compound, symmetry, system, theory, remark, result, experiment
orthorhombic Sr2Cu3O5, No. 65, -, r2SCAN, -, lattice constant a 3.915 Å; lattice constant b 19.33 Å; lattice constant c 3.473 Å; density 5.634 g/cm³; mean distance to the nearest neighbour 2.047 Å; shortest distance between two atoms 1.887 Å, "a = 3.929 Å (290 K, powder X-ray diffraction, on the paper's own axes)"
Fe4PtNi, Pmmm, "(110) surface, 4.2 Å film", HSE12s, doubtful, work function 4.4 eV, -